{"compound": "NiMnPtPdCo₂Fe₂", "space_group": "No. 160", "method": "DFT-PBE", "lattice constant a [Å]": 2.701, "lattice constant c [Å]": 49.35, "density [g/cm³]": 10.30, "mean distance to the nearest neighbour [Å]": 2.522, "shortest distance from Pd to its first shell of neighbours [Å]": 2.671, "longest distance from Pd to its first shell of neighbours [Å]": 2.716}
{"compound": "inverse Heusler CoMn₂Ge", "space_group": "No. 216", "method": "DFT-PBE", "remark": "doubtful", "formation energy [eV per atom]": -0.16}
{"compound": "LAO (LaAlO₃)", "space_group": "No. 140", "system": "-1.5% uniaxial deformation along [001]", "method": "DFT-PBE", "lattice constant a [Å]": 5.411, "lattice constant c [Å]": 7.557, "density [g/cm³]": 6.421, "mean distance to the nearest neighbour [Å]": 2.032, "shortest distance from Al to its first shell of neighbours [Å]": 1.889, "longest distance from Al to its first shell of neighbours [Å]": 1.927, "observed": "unstrained LaAlO3 (perovskite, R-3c): density 6.532 g/cm³ (from unit-cell volume)"}
{"compound": "ordered Cd₀.₅Zn₀.₅Te", "space_group": "No. 8", "method": "MACE-MPA-0 (machine-learned potential)", "volume [Å³ per atom]": 33.2}
{"compound": "GaInYN₃", "space_group": "No. 12", "system": "pressure: 3 GPa", "method": "DFT-PBE", "hole mass (harmonic mean over directions) [m_e]": 0.651}
{"compound": "ordered Ta₀.₅Nb₀.₅C", "space_group": "No. 156", "system": "keeping the TaNbN₂ lattice", "method": "DFT-PBE", "density of states within about 0.2 eV of the Fermi level [states/eV per atom]": 0.637}
{"compound": "Sc₂CoLi", "space_group": "No. 225", "method": "DFT-PBEsol", "density [g/cm³]": 4.044, "mean distance to the nearest neighbour [Å]": 2.749, "lattice constant a [Å]": 6.349, "mean distance from the Co site to its 8 nearest neighbours [Å]": 2.749}
{"compound": "Cs4SnTeS3", "space_group": "Imm2", "system": "Cm order with 33% unlike pairs", "method": "DFT-PBEsol", "energy relative to the R3m order [meV/atom]": -3.718}
{"compound": "hcp nickel", "system": "-0.8% uniaxial deformation along [11̄00]", "method": "MEAM (force field)", "energy relative to the unstrained cell [meV/atom]": 0.590, "uniaxial stress, positive in tension [GPa]": -2.166}
{"compound": "ordered Cd₀.₇₅Zn₀.₂₅Se₀.₅Te₀.₅", "space_group": "No. 156", "method": "DFT-PBE", "bulk modulus [GPa]": 40}
{"compound": "BaSrRuHfO6", "space_group": "F-43m", "method": "MACE-MPA-0 (machine-learned potential)", "shear modulus (Hill average) [GPa]": 80.32, "Young's modulus (Hill average) [GPa]": 207.7}
{"compound": "SnAuCuPd", "space_group": "No. 25", "system": "under biaxial strain of -3.6% in the (100) plane, other dimensions fixed", "method": "DFT-PBE", "density of states within about 0.2 eV of the Fermi level [states/eV per atom]": 0.334, "energy relative to the unstrained cell [meV/atom]": 39.53, "mean in-plane stress, positive in tension [GPa]": -11.75}
{"compound": "Sn₃TiS₄Se₄", "space_group": "No. 12", "system": "+3% equibiaxial strain in (010)", "method": "DFT-PBEsol", "volume [Å³ per atom]": 24.6}
{"compound": "HfSi₃O₈", "space_group": "No. 21", "method": "PBEsol+U", "remark": "doubtful", "hole mass (harmonic mean over directions) [m_e]": 2.381}
{"compound": "Ga₂CdGeN₄", "space_group": "No. 82", "system": "+1.5% equibiaxial strain in (001)", "method": "HSE06@PBE", "computed smallest direct gap [eV]": 2.013}
{"compound": "SnZnO₂", "space_group": "No. 99", "method": "PBE+D3(BJ)", "volume [Å³ per atom]": 16.8}
{"compound": "Sr3AsSb", "space_group": "Pm-3m", "system": "at 2 GPa", "method": "PBEsol+D3(BJ)", "volume [Å³ per atom]": 34.9}
{"compound": "ordered Mg₀.₅Cd₀.₂₅Zn₀.₂₅O", "space_group": "No. 123", "method": "DFT (LDA)", "remark": "doubtful", "hole mass (harmonic mean over directions) [m_e]": 0.646}
{"compound": "rocksalt zinc selenide", "method": "DFT (LDA)", "volume [Å³ per atom]": 18.1, "observed": "ZnSe (F-43m): volume 22.76 Å³/atom (diffraction)"}
{"compound": "GaSc₃O₆", "space_group": "No. 146", "system": "+3.6% [11̄00] uniaxial strain, lateral dimensions fixed", "method": "MACE-MPA-0 (machine-learned potential)", "energy relative to the unstrained cell [meV/atom]": 12.76, "uniaxial stress, positive in tension [GPa]": 9.583}
{"compound": "Al₃NP₂", "space_group": "No. 156", "system": "+1.5% equibiaxial strain in (0001)", "method": "DFT-r2SCAN", "energy relative to the unstrained cell [meV/atom]": 5.000, "mean in-plane stress, positive in tension [GPa]": 3.153}
{"compound": "MoZrC₂", "space_group": "No. 166", "system": "-3.6% uniaxial deformation along [0001]", "method": "DFT (LDA)", "volume [Å³ per atom]": 10.9}
{"compound": "ordered Hf₀.₂₅Zr₀.₅Ti₀.₂₅O₂", "space_group": "No. 115", "method": "DFT-PBE", "volume [Å³ per atom]": 11.1}
{"compound": "BiCuO₂", "space_group": "No. 166", "system": "keeping the NaBiO₂ lattice", "method": "DFT-PBE", "mean distance to the nearest neighbour [Å]": 2.489, "mean distance from the Cu site to its 6 nearest neighbours [Å]": 2.517}
{"compound": "ordered Ga₀.₅Al₀.₅P₀.₅Sb₀.₅", "space_group": "No. 25", "method": "DFT-HSE06", "remark": "doubtful: the step to a band edge, which was taken from another method's bands, may not hold here", "computed band gap [eV]": 1.00}
{"compound": "SnHf₂S₃Se₃", "system": "freestanding sheet, in-plane ε_xx = ε_yy = -1.5%", "method": "PET-MAD-S 1.6 (machine-learned potential)", "energy relative to the unstrained cell [meV/atom]": 4.565, "mean in-plane stress, positive in tension [N/m]": -1.253}
{"compound": "CuLiBr₂", "space_group": "No. 115", "system": "-0.75% equibiaxial strain in (001)", "method": "GW (G0W0 from PBE)", "computed band gap [eV]": 3.14}
{"compound": "copper stannate (CuSnO₃)", "space_group": "No. 29", "method": "DFT-PBEsol", "formation energy [eV per atom]": -1.19}
{"compound": "Ru3Al", "space_group": "Fm-3m", "method": "MACE-MPA-0 (machine-learned potential)", "lowest optical phonon at the zone centre (negative if imaginary) [cm⁻¹]": 73.33}
{"compound": "Al5PSb4", "space_group": "R3m", "method": "PBE+D3", "remark": "doubtful: the gap is so narrow that the bands may be inverted", "hole mass (harmonic mean over directions) [m_e]": 0.191}
{"compound": "Ni₃Co₄Cu", "space_group": "No. 115", "method": "DFT-PBE", "density of states within about 0.2 eV of the Fermi level [states/eV per atom]": 1.115, "spin polarisation near the Fermi level [%]": -71.69, "largest spin moment on one atom [μB]": 1.739}
{"compound": "ordered Cd₀.₇₅Hg₀.₂₅Te", "space_group": "No. 6", "system": "-1.5% uniaxial deformation along [010]", "method": "Stillinger-Weber (force field)", "energy relative to the unstrained cell [meV/atom]": 1.261, "uniaxial stress, positive in tension [GPa]": -0.778}